reidite (zirconium orthosilicate), substitutional hafnium impurity at the zirconium site, 1/4 substitution
functional: PBEsol
a-axis lattice constant: 4.731 angstrom
c-axis length: 10.45 angstrom
average of the 8 shortest interatomic distances from the doping site: 2.187 angstrom
relative change in volume per atom: -0.305 %

stishovite (SiO2) (P42/mnm), N substituting for O, 1 in 16
functional: r²SCAN
a-axis lattice constant: 4.196 angstrom
c-axis length: 2.680 angstrom
average of the 3 shortest interatomic distances from the doping site: 1.808 angstrom
relative change in volume per atom: 0.916 %

Mg$_{3}$MnTe$_{4}$ (magnesium manganese telluride) (P$\bar{4}$m2)
functional: PBE
a-axis lattice constant: 4.561 angstrom
c-axis length: 12.90 angstrom

Si3Ge5 (P3m1)
functional: PBEsol
a-axis lattice constant: 3.943 angstrom
c-axis length: 12.94 angstrom

potarite (PdHg) (P4/mmm)
functional: PBEsol
a-axis lattice constant: 3.034 angstrom
c-axis length: 3.711 angstrom
expt.: a = 3.026, c = 3.702 Å (X-ray diffraction)

CuGaTi2O6 (R3)
functional: PBE
a-axis lattice constant: 5.112 angstrom
c-axis length: 13.89 angstrom

GaB$_{3}$As$_{3}$Sb (Pmm2), substitutional tin impurity at the boron site (site 2 of 3), 1/12 substitution
functional: PBEsol
a-axis lattice constant: 3.702 angstrom
lattice constant b: 3.608 angstrom
c-axis length: 10.46 angstrom
average of the 4 shortest interatomic distances from the doping site: 2.692 angstrom
relative change in volume per atom: 4.228 %

Mo2SSe2Te (P3m1), Sb substituting for Mo (next to 3 S and 3 Te), 12.5% Sb
functional: PBE+D3(BJ)
a-axis lattice constant: 3.330 angstrom
c-axis length: 12.94 angstrom
average of the 6 shortest interatomic distances from the doping site: 2.818 angstrom
relative change in volume per atom: 3.502 %

TiNiGe$_{2}$ (titanium nickel germanide) (Pmn2$_{1}$)
functional: PBE
a-axis lattice constant: 3.914 angstrom
lattice constant b: 5.906 angstrom
c-axis length: 5.201 angstrom
density: 6.955 g/cm^3
mean NN distance: 2.473 angstrom
shortest nearest-neighbor distance: 2.433 angstrom

cubic indium(III) nitride, substitutional sulfur impurity at the nitrogen site, 1/16 substitution
functional: PBE
a-axis lattice constant: 5.111 angstrom
average of the 4 shortest interatomic distances from the doping site: 2.536 angstrom
relative change in volume per atom: 3.581 %

TiMoCo intermetallic (Ima2), substitutional nickel impurity at the cobalt site, 1/8 substitution
functional: PBEsol
a-axis lattice constant: 4.788 angstrom
lattice constant b: 5.846 angstrom
c-axis length: 5.891 angstrom
average of the 10 shortest interatomic distances from the doping site: 2.498 angstrom
relative change in volume per atom: 0.151 %

PtCuAl$_{4}$ intermetallic (I422), substitutional cadmium impurity at the aluminum site, 1/16 substitution
functional: PBE
a-axis lattice constant: 6.171 angstrom
c-axis length: 5.016 angstrom
average of the 15 shortest interatomic distances from the doping site: 3.063 angstrom
relative change in volume per atom: 1.608 %

FePb$_{2}$TaO$_{6}$ (iron lead tantalum oxide) (Fm$\bar{3}$m)
functional: PBE
a-axis lattice constant: 8.077 angstrom
density: 9.419 g/cm^3
mean NN distance: 2.176 angstrom
average bond length from Pb to its 12 closest atoms: 2.856 angstrom

WNbS$_{3}$Te (P3m1), substitutional arsenic impurity at the sulfur site (site 3 of 3), dopant: As, 16.7%
functional: PBE+D3(BJ)
a-axis lattice constant: 3.277 angstrom
c-axis length: 12.49 angstrom
average of the 3 shortest interatomic distances from the doping site: 2.581 angstrom
relative change in volume per atom: 0.835 %

In$_{2}$GaSbAs$_{2}$ (P3m1), substitutional germanium impurity at the arsenic site (next to 3 Ga and 1 In), 1/8 substitution
functional: PBEsol
a-axis lattice constant: 4.270 angstrom
c-axis length: 10.76 angstrom
average of the 4 shortest interatomic distances from the doping site: 2.527 angstrom
relative change in volume per atom: -0.619 %

CoCu$_{2}$ intermetallic (C2/m)
functional: PBEsol
a-axis lattice constant: 12.98 angstrom
lattice constant b: 2.470 angstrom
c-axis length: 4.368 angstrom
density: 9.352 g/cm^3
mean NN distance: 2.438 angstrom
conventional unit-cell parameter β: 109.4 deg